Calculated properties

MACE-MPA-0 (machine-learned potential) predicts that ordered CdS0.5Te0.5 in R3m has a GH of 13.68 GPa, a VRH-averaged elastic modulus E of 36.85 GPa, an elastic tensor component C11 of 62.29 GPa, an elastic tensor component C12 of 29.43 GPa, an elastic tensor component C13 of 27.01 GPa and an elastic tensor component C33 of 69.22 GPa.
MACE-MPA-0 (machine-learned potential) gives Al3 N2 P1 in P3m1 a GH of 65.41 GPa, a VRH-averaged elastic modulus E of 169.9 GPa, an elastic tensor component C11 of 218.5 GPa, an elastic tensor component C12 of 86.99 GPa, an elastic tensor component C13 of 91.64 GPa and an elastic tensor component C33 of 302.6 GPa.
PET-MAD-S 1.6 (machine-learned potential) gives Cd5 Pb1 Te6 in C2/m a GH of 21.78 GPa, a VRH-averaged elastic modulus E of 56.67 GPa, a Poisson's ratio from the Hill-averaged bulk and shear moduli of 0.301, an isotropic aggregate VP of 3.244 km s⁻¹, an aggregate shear-wave velocity VS of 1.732 km s⁻¹ and a Debye temperature from elastic wave velocities of 186.9 K.
MACE-MPA-0 (machine-learned potential) gives Al5 As3 Ga1 N3 in P3m1 a GH of 36.31 GPa, a VRH-averaged elastic modulus E of 97.74 GPa, an elastic tensor component C11 of 136.2 GPa, an elastic tensor component C12 of 78.30 GPa, an elastic tensor component C13 of 84.21 GPa and an elastic tensor component C33 of 207.3 GPa.
PBE predicts that rock-salt LaN in Fm-3m has a GH of 67.53 GPa, a VRH-averaged elastic modulus E of 171.2 GPa, an elastic tensor component C11 of 205.5 GPa, an elastic tensor component C12 of 81.54 GPa, an elastic tensor component C44 of 71.51 GPa and a Poisson's ratio from the Hill-averaged bulk and shear moduli of 0.268.
PET-MAD-S 1.6 (machine-learned potential) gives MgCdH3F in Amm2 (remark: doubtful: the cell is unstable against strain in DFT) a GH of 18.12 GPa and a VRH-averaged elastic modulus E of 48.97 GPa.
PET-OMAD-S (machine-learned potential) predicts that B1 Ga1 P2 in P3m1 has a GH of 65.72 GPa, a VRH-averaged elastic modulus E of 164.2 GPa, an elastic tensor component C11 of 190.6 GPa, an elastic tensor component C12 of 62.76 GPa, an elastic tensor component C13 of 51.56 GPa and an elastic tensor component C33 of 281.1 GPa.
PBEsol predicts that Hg3 Mg3 Se8 Zn2 in Cmm2 (using the Cd3Hg3Zn2Se8 cell parameters) has a GH of 17.70 GPa, a VRH-averaged elastic modulus E of 47.13 GPa, a Poisson's ratio from the Hill-averaged bulk and shear moduli of 0.331, an isotropic aggregate VP of 3.550 km s⁻¹ and an aggregate shear-wave velocity VS of 1.784 km s⁻¹.
PBE predicts that cubic SrTiO3 in Pm-3m has a GH of 108.7 GPa, a VRH-averaged elastic modulus E of 268.7 GPa, an elastic tensor component C11 of 312.9 GPa, an elastic tensor component C12 of 97.91 GPa and an elastic tensor component C44 of 109.5 GPa. As measured, it has a shear modulus of 115 GPa, a Young's modulus of 285 GPa, a C11 of 318.1 GPa (single crystal, 293 K, ultrasonic), a C12 of 103 GPa (cubic, single crystal, 298 K, adiabatic) and a C44 of 121.5 GPa (cubic, single crystal, 298 K).
MACE-MPA-0 (machine-learned potential) predicts that In1 K1 O7 P2 in C2 has a GH of 13.02 GPa, a VRH-averaged elastic modulus E of 33.49 GPa, a Poisson's ratio from the Hill-averaged bulk and shear moduli of 0.286, an isotropic aggregate VP of 3.845 km s⁻¹, an aggregate shear-wave velocity VS of 2.104 km s⁻¹ and a Debye temperature from elastic wave velocities of 272.6 K.
PET-OMat-S (machine-learned potential) gives ordered Ga0.8In0.2N in R-3m a GH of 117.7 GPa, a VRH-averaged elastic modulus E of 292.4 GPa, an elastic tensor component C11 of 379.9 GPa, an elastic tensor component C12 of 118.0 GPa, an elastic tensor component C13 of 68.77 GPa and an elastic tensor component C33 of 428.0 GPa.
SevenNet-0+D3(BJ) (machine-learned potential) predicts that Br2 Cs3 Na3 O2 in Fmmm has a GH of 13.40 GPa and a VRH-averaged elastic modulus E of 33.54 GPa.
PBE gives spinel Hf3N4 a GH of 95.00 GPa, a VRH-averaged elastic modulus E of 249.3 GPa, an elastic tensor component C11 of 319.8 GPa, an elastic tensor component C12 of 171.9 GPa and an elastic tensor component C44 of 112.3 GPa.
PBEsol gives Al2 Ga1 In3 N6 in P3m1 a GH of 71.26 GPa, a VRH-averaged elastic modulus E of 186.0 GPa, an elastic tensor component C11 of 257.3 GPa, an elastic tensor component C12 of 108.7 GPa and an elastic tensor component C13 of 99.60 GPa.
PBEsol gives Al1 N6 Sc5 in C2/m a GH of 162.5 GPa and a VRH-averaged elastic modulus E of 389.9 GPa.
MACE-MPA-0 (machine-learned potential) predicts that Al2 Ga1 O6 Sc1 in R3 has a GH of 98.55 GPa, a VRH-averaged elastic modulus E of 254.0 GPa, an elastic tensor component C11 of 364.7 GPa, an elastic tensor component C12 of 156.6 GPa, an elastic tensor component C13 of 112.6 GPa and an elastic tensor component C33 of 319.9 GPa.
PBEsol predicts that As5 O9 Rb3 in P31m has a GH of 4.16 GPa, a VRH-averaged elastic modulus E of 11.39 GPa, an elastic tensor component C11 of 30.40 GPa, an elastic tensor component C12 of 9.06 GPa and an elastic tensor component C13 of 6.25 GPa.
PBE gives Al1 In2 N3 in P3m1 a GH of 63.19 GPa, a VRH-averaged elastic modulus E of 164.7 GPa, an elastic tensor component C11 of 235.8 GPa, an elastic tensor component C12 of 91.35 GPa and an elastic tensor component C13 of 78.10 GPa.
SevenNet-l3i5 (machine-learned potential) predicts that CoAgP4 in P21/c has a GH of 30.49 GPa, a VRH-averaged elastic modulus E of 84.75 GPa, a Poisson's ratio from the Hill-averaged bulk and shear moduli of 0.390, an isotropic aggregate VP of 5.731 km s⁻¹, an aggregate shear-wave velocity VS of 2.437 km s⁻¹ and a Debye temperature from elastic wave velocities of 327.7 K.
PBEsol gives alpha-CaGe2 a GH of 34.38 GPa, a VRH-averaged elastic modulus E of 85.23 GPa, a total energy with respect to the R-3m structure of 1.31 meV atom⁻¹, a Poisson's ratio from the Hill-averaged bulk and shear moduli of 0.239, an isotropic aggregate VP of 4.742 km s⁻¹ and an aggregate shear-wave velocity VS of 2.775 km s⁻¹.
MACE-MPA-0 (machine-learned potential) gives rhombohedral KNbO3 a GH of 29.31 GPa, a VRH-averaged elastic modulus E of 79.76 GPa, an elastic tensor component C11 of 177.7 GPa, an elastic tensor component C12 of 67.25 GPa, an elastic tensor component C13 of 44.96 GPa and an elastic tensor component C33 of 187.8 GPa.
SevenNet-l3i5 (machine-learned potential) gives Mg1 Pb1 S1 Se1 in R3m a GH of 26.29 GPa, a VRH-averaged elastic modulus E of 67.74 GPa, an elastic tensor component C11 of 85.18 GPa, an elastic tensor component C12 of 37.78 GPa, an elastic tensor component C13 of 36.65 GPa and an elastic tensor component C33 of 87.84 GPa.
PET-OMat-S (machine-learned potential) gives Co4HfAl3 in Im-3m a GH of 65.87 GPa, a VRH-averaged elastic modulus E of 174.5 GPa, an elastic tensor component C11 of 210.2 GPa, an elastic tensor component C12 of 143.9 GPa and an elastic tensor component C44 of 104.0 GPa.
PET-OMat-S (machine-learned potential) gives Ga1 In2 P3 in I-4m2 a GH of 35.54 GPa, a VRH-averaged elastic modulus E of 89.72 GPa, an elastic tensor component C11 of 116.4 GPa, an elastic tensor component C12 of 24.45 GPa, an elastic tensor component C13 of 47.08 GPa and an elastic tensor component C33 of 95.92 GPa.